Simulation summary

| Formula | Symmetry | System | Theory | Remark | Result | measured |
|---|---|---|---|---|---|---|
| trigonal ordered Ga0.75Al0.25P | #156 | neutral Ga vacancy (site 6 of 6), simulation box of 48 atoms | HSE06 hybrid DFT | doubtful: the moment doesn't fit the electron count, so bands are partly filled on this k-mesh | calculated max. energy gap near EF 1.146 eV; calculated HOMO-LUMO gap 0.000 eV; net spin magnetic moment per cell 2 Bohr magnetons; maximum site-projected spin moment 0.323 Bohr magnetons | - |
| monoclinic Ge2ZrF8 | #12 | O atom occupying a F lattice site (site 3 of 3), site fraction 1/32 | DFT-LDA | - | calculated max. energy gap near EF 2.425 eV; calculated HOMO-LUMO gap 0.876 eV | - |
| trigonal Bi2SrO6 | #162 | Nb atom occupying a Bi lattice site, 16.7% Nb doping | r2SCAN meta-GGA | doubtful: two programs disagree under PBEsol | calculated max. energy gap near EF 1.830 eV | undoped Bi2SrO6 (P-31m): optical gap = 1.93 eV (diffuse reflectance) |
| tetragonal InAg5F8 | #82 | neutral Ag vacancy (11-fold site), simulation box of 28 atoms | r2SCAN+D3(BJ)-ATM | - | calculated max. energy gap near EF 0.720 eV; calculated HOMO-LUMO gap 0.225 eV | - |
| rhombohedral rubidium chloride | #160 | Sr atom occupying a Rb lattice site (site 1 of 2), site fraction 1/14 | DFT (PBEsol) | doubtful: the moment doesn't fit the electron count, so bands are partly filled on this k-mesh | calculated max. energy gap near EF 4.518 eV; calculated HOMO-LUMO gap 0.000 eV | undoped RbCl (Fm-3m): band gap = 8.29 eV |
| triclinic Al4Sc12PO23 | #1 | - | HSEsol | - | calculated max. energy gap near EF 2.221 eV; calculated HOMO-LUMO gap 1.544 eV; maximum site-projected spin moment 0.455 Bohr magnetons | - |
| orthorhombic ordered InP0.875As0.125 | #38 | - | DD-r2SCANH | - | calculated max. energy gap near EF 1.135 eV; calculated HOMO-LUMO gap 1.135 eV | - |
| kesterite copper zinc tin sulfide | - | Si atom occupying a Sn lattice site, 20% Si doping | BLYP | - | calculated max. energy gap near EF 0.661 eV; calculated HOMO-LUMO gap 0.661 eV | - |
| monoclinic LuSeO3F | #11 | - | HSE06 hybrid DFT | - | calculated max. energy gap near EF 5.542 eV; calculated HOMO-LUMO gap 5.542 eV | - |
| Ga5Al2As3Sb4 | Imm2 | neutral As-on-Sb antisite (next to 1 Al and 3 Ga), 28-atom cell | r2SCAN-L | - | calculated max. energy gap near EF 0.249 eV; calculated HOMO-LUMO gap 0.249 eV | - |
| SrGa2S2Se2 | Cccm | neutral S-on-Se antisite, 42-atom cell | DD-PBE0 | - | calculated max. energy gap near EF 3.544 eV; calculated HOMO-LUMO gap 3.544 eV | - |
| chalcopyrite ZnSiP2 | I-42d | Pb substituting for Zn, 1 in 8 | DD-RSH-CAM | doubtful | calculated max. energy gap near EF 0.462 eV; net spin magnetic moment per cell 0.000 Bohr magnetons | undoped ZnSiP2 (chalcopyrite, I-42d): band gap = 2.1 eV |
| rhombohedral Zn2HgMgTe4 | #160 | - | HSE06 hybrid DFT | - | calculated max. energy gap near EF 1.337 eV; calculated HOMO-LUMO gap 1.337 eV | - |
| greenockite (cadmium(II) sulfide) | - | Ni atom occupying a Cd lattice site, site fraction 1/18 | r2SCAN+rVV10 | doubtful: the run may have ended in a false, metastable or unconverged electronic or spin state | calculated max. energy gap near EF 0.572 eV; calculated HOMO-LUMO gap 0.000 eV | undoped CdS (wurtzite, P63mc): band gap = 2.42 eV (at Γ) |
| tetragonal Al2GeS | #122 | P atom occupying a Ge lattice site, site fraction 1/8 | LAK | - | calculated max. energy gap near EF 1.777 eV; calculated HOMO-LUMO gap 0.000 eV | - |
| monoclinic SnCs2Sb2 | #15 | Se atom occupying a Sb lattice site, site fraction 1/12 | r2SCAN0 | - | calculated max. energy gap near EF 1.415 eV; calculated HOMO-LUMO gap 1.415 eV; net spin magnetic moment per cell 1 Bohr magnetons; maximum site-projected spin moment 0.154 Bohr magnetons | - |
| triclinic Zn15AlS10Te6 | #1 | - | DFT (PBEsol) | - | calculated max. energy gap near EF 0.838 eV; calculated HOMO-LUMO gap 0.000 eV | - |
| orthorhombic ordered Ga0.875Al0.125Sb | #25 | neutral Ga vacancy (site 1 of 5), simulation box of 32 atoms | HSE06 hybrid DFT | - | calculated max. energy gap near EF 0.618 eV; calculated HOMO-LUMO gap 0.000 eV | - |
| Ga2Te5 | I4/m | - | HSE06 hybrid DFT | - | calculated max. energy gap near EF 1.628 eV; calculated HOMO-LUMO gap 1.628 eV | Ga2Te5 (I4/m): smallest direct gap = 1.36 eV (film, optical absorption corrected for scattering) |
| orthorhombic thallium pentaphosphide | #26 | Si atom occupying a P lattice site (site 4 of 8), site fraction 1/20 | DD-RSH-CAM | - | calculated max. energy gap near EF 0.413 eV; calculated HOMO-LUMO gap 0.000 eV | - |
| EuBrI | Pnma | S substituting for Br, 1 in 8 | HSE06 hybrid DFT | - | calculated max. energy gap near EF 2.650 eV; calculated HOMO-LUMO gap 0.218 eV; net spin magnetic moment per cell 55 Bohr magnetons; maximum site-projected spin moment 6.954 Bohr magnetons | - |
| tetragonal ordered Cs1.5K0.5S | #115 | Ba atom occupying a Cs lattice site (site 2 of 3), site fraction 1/12 | AM05 | - | calculated max. energy gap near EF 1.769 eV; calculated HOMO-LUMO gap 0.000 eV | - |
| Zn5Te2SSe2 | P1 | P substituting for Te (site 2 of 2), 16.7% P | HSE06 hybrid DFT | - | calculated max. energy gap near EF 2.333 eV; calculated HOMO-LUMO gap 0.000 eV | - |
| Ge8S3Se3Te2 | Cm | Pb substituting for Ge (site 2 of 6), 1 in 16 | HISS | - | calculated max. energy gap near EF 1.353 eV; calculated HOMO-LUMO gap 1.353 eV | - |
| Li5NBr2 | Immm | neutral Br interstitial, 40-atom cell | DSH | doubtful | calculated max. energy gap near EF 3.575 eV | - |
| rhombohedral Mg2TeCl2 | #166 | - | r2SCAN+D3(BJ) | - | calculated max. energy gap near EF 1.826 eV; calculated HOMO-LUMO gap 1.826 eV | - |
| monoclinic B4P2AsSb | #8 | - | HSE06 hybrid DFT | - | calculated max. energy gap near EF 1.308 eV; calculated HOMO-LUMO gap 1.308 eV | - |
| orthorhombic BaHOBr | #62 | I atom occupying a Br lattice site, site fraction 1/8 | r2SCAN0 | - | calculated max. energy gap near EF 6.541 eV; calculated HOMO-LUMO gap 6.541 eV | - |
| rhombohedral CsClF6 | #148 | neutral Li at an interstitial site, simulation box of 24 atoms | RS-DDH | - | calculated max. energy gap near EF 5.324 eV; calculated HOMO-LUMO gap 5.324 eV; net spin magnetic moment per cell 1 Bohr magnetons; maximum site-projected spin moment 0.526 Bohr magnetons | - |
| tetragonal ordered AlP0.25As0.75 | #121 | - | HSE06+SOC | - | calculated max. energy gap near EF 1.965 eV; calculated HOMO-LUMO gap 1.965 eV | - |
| orthorhombic CdNa2Br4 | #65 | Rb atom occupying a Na lattice site, site fraction 1/8 | DD-RSH-CAM | - | calculated max. energy gap near EF 6.093 eV; calculated HOMO-LUMO gap 6.093 eV | - |
| tetragonal Sn2ZnBeAs4 | #121 | - | HSE06 hybrid DFT | - | calculated max. energy gap near EF 0.841 eV; calculated HOMO-LUMO gap 0.841 eV | - |